Compound  Space group  System  measured  Method  Remark  Result
AuNiPd2(1 1 0) slab  No. 123  slab thickness = 3.9 Å  -  PBEsol+DMFT  -  maximum long-time d-shell magnetic moment in the paramagnetic phase 0.939 μB; max. instantaneous d moment 1.048 μB
wurtzite GaP  P63mc  Te substituting for Ga, 1 in 18  -  HLE16  doubtful  total spin moment per cell 1 μB
MoWTaP3  No. 25  -  -  r²SCAN  -  density of states N(E) averaged over approximately EF ± 0.4 eV 0.349 states/eV per atom
Ca2Ni3P4  P-4m2  Pt substituting for Ni (site 1 of 3), 1 in 12  -  GGA-PBEsol  -  density of states N(E) averaged over approximately EF ± 0.4 eV 0.478 states/eV per atom
Co2Hf5Sb  No. 69  Hf-site Zr (Zr_Hf) (3-fold site), site fraction 1/20  -  r²SCAN  -  energy of substitution -0.09 eV
Nb3C2  No. 167  neutral H interstitial (H_i), calculated in a cell of 40 atoms  -  HISS  -  density of states N(E) averaged over approximately EF ± 0.4 eV 0.343 states/eV per atom
Ag4Zr  -  (001)-cut slab, around 14 Å thick, {110} surface in the parent cubic setting, substitutional Cu on the outermost Ag sites  -  GGA-PBEsol  -  calculated energy band gap 0.00 eV
Ti2HfN3  No. 12  -  -  WC  -  cell volume per atom 10.2 Å3/atom
NbAsO5  No. 85  -  -  r²SCAN  -  calculated largest Eg near the Fermi energy 3.659 eV; calculated gap between the highest occupied and lowest unoccupied levels 3.659 eV
Ga3AlRh4Li8  No. 215  -  -  SCAN+rVV10  doubtful: the cell isn't fully relaxed  density of states N(E) averaged over approximately EF ± 0.4 eV 0.280 states/eV per atom; formation energy referenced to the F-43m phases of Li2RhGa and Li2RhAl -1.541 meV per atom
Co8WNb2Ta  No. 156  -  -  HSE  -  density of states N(E) averaged over approximately EF ± 0.4 eV 0.803 states/eV per atom
MgRuIrGe  F-43m  Ca substituting for Mg, 1 in 8  -  MACE-MPA-0 (machine-learned potential)  -  energy of substitution 0.98 eV
Ti4CaSrBa2O12  No. 107  -  -  r2SCAN+rVV10  -  cell volume per atom 12.2 Å3/atom
AuAgBiSe3  P21/m  -  -  r2SCAN+rVV10  -  density of states N(E) averaged over approximately EF ± 0.4 eV 0.396 states/eV per atom
Zr6HfC2N5  No. 44  N-site P (P_N) (site 4 of 5), site fraction 1/10  -  r²SCAN  -  cell length a 3.298 angstrom; lattice constant b 4.661 angstrom; lattice parameter c 23.19 angstrom; mean distance between the dopant and its 6 nearest neighbours 2.482 angstrom; relative change in volume per atom 3.711 %
HfCu2P2  No. 164  -  a = 3.799, c = 6.16 Å (powder)  r²SCAN  -  cell length a 3.782 angstrom; lattice parameter c 6.134 angstrom; density 8.033 g/cm3; nearest-neighbor distance averaged over all atoms 2.371 angstrom; minimum distance between any two atoms 2.299 angstrom